Calculated properties

| compound | symmetry | case | functional | remark | result | experiment |
|---|---|---|---|---|---|---|
| orthorhombic Sr<sub>2</sub>ZrHfO<sub>6</sub> | No. 25 | - | GGA-PBEsol | - | E<sub>form</sub> -3.42 eV atom⁻¹ | - |
| Pd4SiGe3 | I4mm | -2.4% uniaxial strain along [100] | PBE+rVV10L | - | volume per atom 15.4 A^3/atom | - |
| InGaO3 | R3c | +3% uniaxial strain along [0001] | GGA-PBEsol | - | ΔE vs. the undeformed cell 5.871 meV atom⁻¹; uniaxial stress σ (positive in tension) 5.737 GPa | - |
| FeB-type titanium monosilicide | - | biaxially strained by +3% in the (100) plane | GGA-PBEsol | - | cell length a 6.296 angstrom; b 3.730 angstrom; unit-cell parameter c 5.113 angstrom; crystallographic density D<sub>x</sub> 4.202 g/cm³; mean nearest-neighbour distance 2.511 angstrom; shortest Si–neighbor distance in the first coordination shell 2.439 angstrom | TiSi (Pnma): a = 6.55, b = 3.64, c = 4.99 Å (published cell of synthetic TiSi, on the paper's own axes); unstrained TiSi (Pnma): density = 4.21 g/cm³ (X-ray) |
| MgTe | F-43m | - | MACE-MPA-0 (machine-learned potential) | - | bulk modulus K 36 GPa | - |
| Au4In3Sn | Pmm2 | -2.4% uniaxial strain along [001] | r2SCAN+rVV10 | doubtful | ΔE vs. the undeformed cell 2.325 meV atom⁻¹ | - |
| Ga2AlAs3 | P3m1 | - | GGA-PBEsol | - | elastic tensor component C<sub>13</sub> 34.53 GPa; elastic tensor component C<sub>33</sub> 142.5 GPa; elastic tensor component C<sub>44</sub> 36.88 GPa | - |
| SrLaNi3O7 | #8 | - | PBE+U | - | cell length a 11.42 angstrom; b 11.40 angstrom; unit-cell parameter c 5.313 angstrom; angle β between the conventional lattice vectors a and c 90.00 ° | - |